alpha-Co (P6$_3$/mmc) | BEEF-vdW | bulk modulus 198 GPa; vs experiment: bulk modulus 190.1 GPa (single crystal, from single-crystal elastic constants)
green phase CuY$_2$BaO$_5$ | HSEsol (remark: of the electrons alone, at long wavelengths) | refractive index 2.06 | birefringence 0.0569
pyrite-type RuS$_2$ | r2SCAN+rVV10 | theoretical least direct gap 1.12 eV; vs experiment: smallest direct gap 1.85 eV
perovskite ScSmO$_3$ | AM05 | volume 12.5 Å³/atom; vs experiment: volume 12.70 Å³/atom (diffraction)